Computed values

According to GGA-PBE, NiV5N4 in P-6m2 has a calculated density of 6.49 g/cm^3, a signed distance to the hull of all other phases (positive above) of 125 meV per atom, an E_coh per atom of 6.16 eV per atom and a DOS at EF of 0.82 per eV per atom.
According to r²SCAN, Y₂NbBe₄S in R3m has a K0 of 102 GPa.
According to r2SCAN+U, KLaVO₄ in P4/nmm has a calculated density of 5.01 g/cm^3 and a signed distance to the hull of all other phases (positive above) of 19 meV per atom.
According to r²SCAN, Sr₄NiCoFe₂O₁₂ in R3m has a calculated band gap Eg of 0.00 eV.
According to r²SCAN, Mg₂Co₁₂P₇ in P6̄ has an average volume per atom of 11.2 Å³ per atom. In the lab, it shows a volume of 11.74 Å³/atom (diffraction).
According to r²SCAN, stillwellite-type LaSiBO₅ in P3₁21 has a calculated density of 4.67 g/cm^3, a signed distance to the hull of all other phases (positive above) of -25 meV per atom and an E_coh per atom of 6.87 eV per atom.
According to r2SCAN0, MgSiO3 post-perovskite in Cmcm has a ΔEf of -2.89 eV per atom. As measured, MgSiO3 (enstatite, Pbca) has a formation enthalpy of -1548.9 kJ/mol (298 K).
At the the learned potential PET-OMATPES, at its own relaxed structure and not DFT's level, LiNiCuSi in F4̄3m shows a volume after relaxation with a machine learning potential of 10.88 Å³ per atom, an E_f (MLIP energies, MLIP-relaxed geometries) of -0.341 eV per atom and a ΔE_MLIP vs. competing phases (all phases MLIP-relaxed) of 14 meV per atom.
At the r²SCAN level, HfRh₂Be in Fm3̄m shows a calculated density of 11.53 g/cm^3, an E_coh per atom of 6.08 eV per atom and a DOS at EF of 0.11 per eV per atom.
According to r²SCAN, NaMgCd₃P₃ in R3m has a ΔEf of -0.41 eV per atom.
At the r²SCAN level, K₄Te₂(CO₃) in Pmmn shows an average volume per atom of 25.9 Å³ per atom.
At the r²SCAN level, Ti6WSi in Pm-3 shows an average volume per atom of 16.3 Å³ per atom.
According to GGA-PBE, T2-W₅SiB₂ has a K0 of 303 GPa.
At the GGA-PBE level, tungsten in Pm3̄n shows a calculated density of 18.63 g/cm^3, a signed distance to the hull of all other phases (positive above) of 90 meV per atom, an E_coh per atom of 8.31 eV per atom and a DOS at EF of 0.34 per eV per atom. When it is measured, the density is 19 g/cm³ (β (A15)). When W (Im-3m) is measured, the cohesive energy is 849.4 kJ/mol (atomisation enthalpy).
At the r²SCAN level, Ca2Hf7O16 in R-3 shows a ΔEf of -3.74 eV per atom.
According to r2SCAN+rVV10, Rb₂LiRhBr₆ in Fm3̄m has a calculated density of 4.51 g/cm^3, a signed distance to the hull of all other phases (positive above) of 46 meV per atom and an E_coh per atom of 3.15 eV per atom.